Computed values

Formula, Symmetry, Case, experiment, Theory, Remark, Result
tin sulfide (SnS2), Fd-3m, -, SnS2 (2H): band gap = 2.18 eV, LDA, -, calculated band gap 0.9 eV
Cu-Sn-Ag compound Cu2SnAg, P-6m2, -, -, PET-OMat-S (machine-learned potential), -, C44 26.52 GPa; Poisson's ratio from the Hill-averaged bulk and shear moduli 0.420
CdSiO3, Pmn21, on the lattice of ZnSiO3, "unstrained CdSiO3 (P21/c): band gap = 5.1 eV (powder, 10 K, synchrotron UV-VUV luminescence excitation edge)", HSE06, -, calculated band gap 3.2 eV
Co-Pt compound CoPt, Pm-3m, on the lattice of CoFe, -, PBEsol, without LO-TO splitting, highest-frequency Γ mode without LO–TO splitting 306 1/cm
SnPbF2Br2, P4mm, -, -, PET-MAD-S 1.6 (machine-learned potential), -, enthalpy of formation -1.8 eV/atom
GeSn2N4, P21/m, "+3% uniaxial strain along [001], other dimensions held", -, r2SCAN, doubtful, hole effective mass (harmonic mean over directions) 4.356 m₀
HfSiC2, P63mc, -, -, PBEsol, -, a 3.287 Å; unit-cell edge length c 11.14 Å; ρ_calc 7.347 g/cm^3; mean distance to the closest neighbouring atom 1.968 Å
Ti2HfSiO8, Pm, +1.5% uniaxial strain along [010], -, GLLB-SC, -, hole effective mass (harmonic mean over directions) 2.007 m₀
yttrium aluminum oxide (YAlO3), R32, -, -, PBE, -, shear modulus (VRH average) 73.43 GPa; modulus of elasticity (Hill average) 192.7 GPa; C11 302.5 GPa; C12 145.2 GPa; C13 111.7 GPa
Pb3ZrTi2O9, Pm, -, -, SevenNet-l3i5 (machine-learned potential), -, V/N 15 Å³ per atom
andalusite (Al2SiO5), -, +1.5% uniaxial strain along [001], -, PBEsol, -, longest O bond length in the first coordination shell 1.846 Å; mean strain normal to the load axis -0.448 %
BaHgO2, R-3m, "+2.4% uniaxial strain along [1-100], other dimensions held", -, PBE, doubtful, hole effective mass (harmonic mean over directions) 1.364 m₀